DFT results

O5 P1 Rb1 Ti1 (space group Pna21), 2.5 GPa | TASK (remark: doubtful) | CBM effective mass: 2.29 mₑ
Cl8 K1 Na1 Tl2 (space group I-4), [100] axis strained uniaxially by -1% | hybrid DFT (HSE06) | calculated band gap: 3.5 eV
PdPt2Sb2 (space group R-3m), +2% uniaxial strain along [11-20] | WC | calculated band gap: 0.0 eV
Cs2 I6 Nb1 (space group Fm-3m) | DFT (PBEsol) | lowest zone-centre optic mode frequency (negative when imaginary): 24.67 1/cm
PbSiAs2 (space group P3m1) | rVV10 | DOS within ~0.2 eV of EF: 0.354 states/eV per atom | mean Fermi velocity ⟨vF⟩: 6.548 10⁵ m/s
MgTl2SiTeSe3 (space group Cm) | hybrid DFT (HSE06) (remark: doubtful: it includes the strain energy of another functional's geometry) | formation energy per atom: -0.7 eV per atom
MnF3 (manganese(III) fluoride) (space group C2/c), up-up-down-down spin configuration | DFT (r2SCAN) | max. atomic spin moment ms: 3.744 μ_B | relative total energy (ferromagnetic start = 0): 106.6 meV per Mn atom [experiment: MnF3 (monoclinic, C2/c): ordered moment 4 μB (for Mn, neutron diffraction)]
Rh4AuCd3 (space group P4/mmm) | BEEF-vdW | DOS within ~0.2 eV of EF: 1.356 states/eV per atom
Cd1 Cu7 (space group Fm-3m) | r²SCAN-L | DOS within ~0.2 eV of EF: 0.316 states/eV per atom
2H delafossite silver aluminate | DD-r²SCANH | E_onset (α = 10 μm⁻¹): 4.860 eV | 589 nm reflectivity: 13.38 % | refractive index n (λ = 589 nm): 2.153 | extinction coefficient κ (λ = 589 nm): 0.000 | refractive index n (λ = 193 nm): 2.073 | extinction coefficient κ (λ = 193 nm): 2.089
Co7 Fe2 Pt3 (space group Cm), biaxially strained by -3% in the (001) plane | hybrid DFT (HSE06) (remark: doubtful: the cells may be in different spin or electronic states, so their differences needn't come from the stated change) | net magnetic moment μ: 1.8 Bohr magnetons per atom
Ga1 U1 (space group Cmmm), input structure: Cmmm, No. 65 | LDA (VWN) (remark: doubtful) | max. atomic spin moment ms: 0.001 μ_B
Mo2 O8 W1 (space group C2/m) | DFT (r2SCAN) | DOS within ~0.4 eV of EF: 0.268 states/eV per atom
Nb2 S2 Se4 V1 (space group P3m1) | mBEEF (remark: doubtful: it includes the strain energy of another functional's geometry) | formation energy per atom: -0.8 eV per atom
Nb2 Ru3 Ti2 W1 (space group I4mm) | hybrid DFT (HSE06) | calculated band gap: 0.0 eV
Au2 Cd1 Ge1 S4 (space group I-42m), at the lattice parameters of Ag2CdGeS4 | B1WC | calculated Eg (direct): 0.364 eV
Ni1 Pt2 Ta1 (space group Pmmn) | rev-vdW-DF2 | DOS within ~0.2 eV of EF: 0.519 states/eV per atom
Ta2Ir5Co (space group Amm2), +1% biaxial strain in the (001) plane, other dimensions held | DFT (PBEsol) | DOS within ~0.2 eV of EF: 0.477 states/eV per atom | total energy per atom referenced to zero strain: 6.977 meV/atom | average in-plane normal stress (+ tensile, − compressive): 7.800 GPa
Cd1 Hg1 Mg1 Te4 Zn1 (space group Pmm2), [010] axis strained uniaxially by -1% | DFT (PBEsol) | V/N: 32 Å³/atom
TaTiSi (space group P4/nmm), on the lattice of ZrTiSi | r²SCAN+rVV10 | DOS within ~0.2 eV of EF: 0.540 states/eV per atom
Ag2 Al4 Ir1 Pt1 (space group P4mm), [100] axis strained uniaxially by +1.5% | hybrid DFT (HSE06) | DOS within ~0.2 eV of EF: 0.214 states/eV per atom | total energy per atom referenced to zero strain: 1.613 meV/atom | uniaxial tensile stress (negative in compression): 2.160 GPa
Cd1 Cu2 S2 Se2 Si1 (space group C2) | PET-OMat-S (machine-learned potential) (remark: without LO-TO splitting) | top zone-centre optical mode: 462 1/cm
Al1 Cu2 In1 O4 (space group P2/m) | DFT (PBEsol) | V/N: 12 Å³/atom
Ti6IrPt (space group Pm-3) | PBEsol+DMFT | largest persistent d-electron local moment in the paramagnet: 0.199 μ_B | instantaneous d-shell moment (maximum over sites): 1.637 μ_B | m*/m_band: 1.209
VNi2Se6 (space group C2/m) | rVV10 | formation energy per atom: -0.3 eV per atom
C2H12B2N2 (space group P21/c) | DFT (LDA) | V/N: 6 Å³/atom [experiment: volume 7.55 Å³/atom (100 K, diffraction)]
LiAlSe2 (lithium aluminum selenide) (space group I-42d), [100] axis strained uniaxially by -1.6% | DFT (PBEsol) | V/N: 23 Å³/atom
Pd2 Pt1 V3 (space group P4/mmm) | hybrid DFT (HSE06) | calculated band gap: 0.0 eV
Pt1 S2 Te2 V1 (space group P2/m) | rev-vdW-DF2 | net magnetic moment μ: 0.3 Bohr magnetons per atom
Cu7 Pd2 Sn3 (space group Imm2), at the lattice parameters of Ni2Cu7Sn3 | DFT (r2SCAN) | average distance from each atom to its closest neighbor: 2.611 Å | mean Pd-site bond distance (CN = 12): 2.698 Å
Nb7Mo (space group P4/mmm) | r²SCAN+SOC | V/N: 18 Å³/atom
As3 Ba1 (space group P21/c) | DFT (PBEsol) | V/N: 28 Å³/atom